Compound	Symmetry	expt.	Theory	Result
Ga2Y	No. 191	a = 4.197, c = 4.094 Å (polycrystal, powder X-ray diffraction)	r²SCANh	unit cell dimension a 4.168 Å; c-axis length 4.151 Å
CaN2Zn2	No. 164	a = 3.464, c = 6.01 Å (powder X-ray diffraction)	DFT-PBEsol	unit cell dimension a 3.423 Å; c-axis length 5.945 Å
scheelite-type BaMoO4	No. 88	a = 5.56 Å (powder XRD)	DFT-PBEsol	unit cell dimension a 5.576 Å; c-axis length 12.635 Å
Fe2CoGa	F-43m	-	DFT-r2SCAN	unit cell dimension a 5.726 Å
TbVO4	I41/amd	a = 7.177, c = 6.326 Å (powder)	rev-vdW-DF2	unit cell dimension a 7.172 Å; c-axis length 6.304 Å
monoclinic BLiO2	-	a = 5.853, b = 4.346 Å (monoclinic, infinite BO2 chains, single crystal, P2_1/c setting, single-crystal XRD, on the paper's own axes)	r²SCAN+D3	unit cell dimension a 5.857 Å; lattice parameter b 4.345 Å; c-axis length 6.277 Å; β angle 116.68 °
hexagonal B2Ti	-	a = 3.032, c = 3.231 Å (hexagonal)	DFT-HSE06	unit cell dimension a 3.014 Å; c-axis length 3.202 Å
Br2LaS2Sb	No. 14	-	r²SCAN0	unit cell dimension a 8.780 Å; lattice parameter b 9.289 Å; c-axis length 18.015 Å; β angle 103.64 °